According to rSCAN, Cu3TaTe4 (P-43m) has a volume per atom of 26.5 Å³ per atom.
According to LDA, TaWO5 (Amm2) (remark: doubtful: it includes the strain energy of another functional's geometry) has a ΔEf of -2.78 eV atom⁻¹.
According to PBEsol, Na2S (Pnma) (remark: doubtful: it includes the strain energy of another functional's geometry) has an energy difference ΔE with respect to the Fm-3m phase of 29.44 meV/atom.
According to PBE+D3, AlB5N6 (P-62m) has a hole effective mass (harmonic mean over directions) of 0.920 mₑ.
According to rev-vdW-DF2, B6N5P (R32) has a hole effective mass (harmonic mean over directions) of 0.462 mₑ.
At the LDA level, ScAlAs2 (P3m1) (remark: without LO-TO splitting) shows a top zone-centre optical mode of 331 cm^-1.
According to PBEsol, Fe2Co6NiSi3 (I4/mmm) has a density of states within about 0.4 eV of the Fermi energy of 0.903 states/eV per atom, a DOS spin polarization near EF of -46.01 % and a highest spin magnetic moment among all atomic sites of 2.699 μ_B.
At the HSE06 level, GeBi4Te7 (P-3m1) shows a calculated minimum vertical band gap of 0.738 eV. Experimentally, it has a band gap of 0.22 eV (0 K, intrinsic conductivity against temperature).